Computed values

Al2PAs (Pm), on the lattice of Ga2PAs by RPBE+D3 => theoretical min. direct gap 1.437 eV
antifluorite Rb2Se, +2.4% biaxial (110) strain at constant perpendicular cell length by GW (G0W0@PBE) => theoretical min. direct gap 3.353 eV
rhombohedral ordered In0.4Al0.6N (No. 160), +1% (0001) biaxial strain by mBJ => theoretical min. direct gap 1.858 eV
calcite-type ScBO3 (R-3c) by DFT-HSE06 => theoretical min. direct gap 6.222 eV
trigonal BaZrS3 (No. 156) by GW (G0W0@LDA) => theoretical min. direct gap 2.465 eV; vs experiment: BaZrS3 (distorted perovskite, Pnma): band gap 1.81 eV (ceramic, 300 K, photoluminescence)
trigonal ordered Mg0.5Zn0.5O (No. 156), -1% (0001) biaxial strain by LAK => theoretical min. direct gap 2.468 eV; vs experiment: Mg0.5Zn0.5O (alloy, P63mc): band gap 4.5 eV (film)
K3ZnH5 (I4/mcm), +1.5% biaxial strain in the (100) plane by DFT-PBEsol => theoretical min. direct gap 3.563 eV
24R-SiC (R3m), +3% biaxial strain in the (0001) plane by SCAN => theoretical min. direct gap 3.169 eV; vs experiment: unstrained SiC (3C, F-43m): smallest direct gap 5.8 eV (X5v-X1c critical point transition, assigned with band calculation, reflectivity)
rocksalt BaO (No. 225) by GW (G0W0@PBE) => theoretical min. direct gap 3.294 eV; vs experiment: smallest direct gap 3.98 eV (NaCl type, single crystal, 2 K, direct gap at X point)
hexagonal Ca2H3PO6 (No. 189), under uniaxial strain of +1.2% in the [0001] direction by GLLB-SC => theoretical min. direct gap 4.278 eV
orthorhombic LiAuS (No. 70), +3% (100) biaxial strain by DFT-PBE => theoretical min. direct gap 1.547 eV
YSc4GaN6 (P4mm) by HSE03 => theoretical min. direct gap 0.797 eV
monoclinic Y4O4SeTe (No. 12), in the unit cell of Sb4O4SeTe by optB88-vdW => theoretical min. direct gap 1.790 eV
β-GaSe (No. 194) by PBE+D3(BJ) => theoretical min. direct gap 0.865 eV; vs experiment: smallest direct gap 1.97 eV (powder, diffuse reflectance)
K2MgF4 (I4/mmm) by HSE06@PBE => theoretical min. direct gap 9.045 eV
Cd3SeTe2 (Imm2), at 8 GPa by DFT (LDA) => theoretical min. direct gap 0.942 eV